First-principles data

| crystal | symmetry | case | measured | theory | remark | calculated VBM–CBM gap [eV] |
|---|---|---|---|---|---|---|
| BaCaAg2Zn2 intermetallic | P-3m1 | - | - | HSE06 hybrid DFT | - | 0.00 |
| Nb2Ta2VAl intermetallic | C2/m | - | - | HSE06 hybrid DFT | - | 0.00 |
| BaZnIn intermetallic | C2/m | (010) surface, 10.0 Å film | - | HSE06 hybrid DFT | - | 0.00 |
| In2GaV3C3Ge3 | - | 2D sheet | - | WC | - | 0.00 |
| B2TeSeS2 | P-1 | - | - | HSE06+D3 | - | 2.40 |
| barium molybdenum telluride (BaMo3Te3) | - | (0001)-oriented film, about 11 Å thick, with Ca for the outermost Ba | - | HSE06 hybrid DFT | - | 0.00 |
| rubidium vanadium selenide (Rb2VSe5) | C2 | - | - | HISS | not the ground state | 1.22 |
| HfSeTe | Cm | 2D sheet, 2 layers | - | HSE06+D3(BJ) | - | 0.37 |
| iron germanide (FeGe2) | P4_2/mnm | - | FeGe2 (I4/mcm): band gap = 0 eV (metallic, no gap) | HSE06 hybrid DFT | - | 0.64 |
| lithium silver oxide (Li3AgO4) | Pmmm | - | - | HISS | doubtful | 0.43 |
| YSc2Al6 intermetallic | P6/mmm | (10-10) surface, 20.1 Å film | - | HSE06 hybrid DFT | - | 0.00 |
| yttrium gallium aluminum nitride (YGa2AlN4) | Pmm2 | - | - | SCAN0 | - | 3.78 |
| Ti4InC2P | P-6m2 | (11-20) surface, 6.2 Å film | - | DFT-LDA | - | 0.00 |
| hashemite (BaCrO4) | - | - | band gap = 2.63 eV | HSEsol | - | 4.46 |
| CrAl3 | - | (0001) film, about 9 Å thick, with In for the outermost Al | - | HSE06 hybrid DFT | - | 0.00 |
| Pt6Ni5Si | Cmmm | - | - | r2SCAN meta-GGA | - | 0.00 |